First-principles data

GGA-PBEsol predicts that LaPtInGa2 (No. 22) has an electronic DOS in a window of about ±0.4 eV centered on the Fermi energy of 0.469 states/eV per atom and an ω_max(Γ) of the simulation cell of 247.6 cm^-1.
DD-r2SCANH gives Ra2LaSbO6 (No. 148) (-0.75% uniaxial strain along [11-20]) a calculated bandgap of 6.82 eV.
PET-MAD-S 1.6 (machine-learned potential) predicts that hexagonal ZnS (+1.2% uniaxial strain along [11-20]) has an atomic volume of 19.7 Å³ per atom. Measurements on unstrained ZnS (P63mc) find a volume of 19.81 Å³/atom (diffraction).
HSE06+D3(BJ) gives Mg2Cl3Br (Pmm2) an E_form of -1.94 eV/atom.
GGA-PBEsol gives CsClBr6 (No. 166) a nearest-neighbor distance averaged over all atoms of 2.587 Å, a lattice parameter along the a axis of 10.89 Å, a c of 8.442 Å and a mean first-shell distance ⟨R⟩ for the Br site of 2.375 Å.
r2SCAN meta-GGA gives Zn5S2Se2Te (No. 160) (-1.5% biaxial strain in the (10-10) plane) a minimum optical phonon frequency ω_min at the Γ point (imaginary modes negative) of 34.75 cm^-1.
r2SCAN meta-GGA predicts that Cs2CdS2 (No. 72) (+1.6% biaxial strain in the (010) plane) has a lattice parameter along the a axis of 7.549 Å, a cell length b of 13.88 Å, a c of 6.874 Å, a density of 4.080 g cm⁻³, a nearest-neighbor distance averaged over all atoms of 2.971 Å and a minimum distance from Cs to its nearest neighbors of 3.536 Å.
optPBE-vdW gives Hf2TaIr (No. 123) (on the lattice of Hf2TaNi) a minimum optical phonon frequency ω_min at the Γ point (imaginary modes negative) of 102.0 cm^-1.